Calculated properties

Crystal & Space group & experiment & Theory & Volume per atom [Å³/atom] \\
\hline
AgSb2F12 & P-1 & volume = 14.65 Å³/atom (diffraction) & r2SCAN+D3(BJ) & 14.1 \\